First-principles data

Compound & Space group & Functional & Remark & Result & experimental value \\
\hline
Np2CaSrO8 & C2/m, monoclinic & r2SCAN & the magnetic order is undecided & largest atomic magnetic moment 0.96 μ_B; saturation magnetization 0.00 T; energy by which FM order is favored over the best competing order 0.0 meV per magnetic atom & - \\
monoclinic CoNa2SiO4 & - & r²SCAN+U & - & largest atomic magnetic moment 2.50 μ_B; saturation magnetization 0.00 T; energy by which FM order is favored over the best competing order -1 meV per magnetic atom & CoNa2SiO4 (phase not stated): ordered moment = 2.7 μB (for Co, 1.2 K) \\
Ba2Fe2O5 & Cmcm & r²SCAN+U & - & largest atomic magnetic moment 3.67 μ_B; saturation magnetization 0.00 T; energy by which FM order is favored over the best competing order -228.1 meV per magnetic atom & BaFeO2.5 (monoclinic vacancy-ordered perovskite, P21/c): ordered moment = 3.8 μB (for Fe, 300 K, neutron powder diffraction) \\
Cr2InO4 & Fd-3m, cubic & r2SCAN & - & largest atomic magnetic moment 2.61 μ_B; saturation magnetization 0.95 T; magnitude of the spin polarization at the Fermi level 32 %; energy by which FM order is favored over the best competing order 16 meV per magnetic atom & - \\
MnCl2 & P4_2/mnm, tetragonal & r²SCAN+U+rVV10 & - & largest atomic magnetic moment 4.47 μ_B; saturation magnetization 0.00 T; energy by which FM order is favored over the best competing order -34.1 meV per magnetic atom & - \\
AlMnGe & I4/mmm, tetragonal & r2SCAN & - & largest atomic magnetic moment 3.11 μ_B; saturation magnetization 0.00 T; magnitude of the spin polarization at the Fermi level 0.0 %; energy by which FM order is favored over the best competing order -12 meV per magnetic atom & AlMnGe (Cu2Sb type, P4/nmm): ordered moment = 1.7 μB (for Mn, M(I) site); AlMnGe (tetragonal, P4/nmm): saturation magnetisation = 0.369 T (single crystal, 298 K, magnetization curves) \\
FeMoLi2As2 & P-4m2, tetragonal & r2SCAN & the magnetic order is undecided & largest atomic magnetic moment 2.64 μ_B; saturation magnetization 0.00 T; magnitude of the spin polarization at the Fermi level 0.0 %; energy by which FM order is favored over the best competing order -1 meV per magnetic atom & - \\
CrO2 & Pbcn, orthorhombic & r²SCAN+U & - & largest atomic magnetic moment 1.97 μ_B; saturation magnetization 0.83 T; magnitude of the spin polarization at the Fermi level 100 %; energy by which FM order is favored over the best competing order 73 meV per magnetic atom & CrO2 (rutile, P42/mnm): saturation magnetisation = 0.647 T (293 K) \\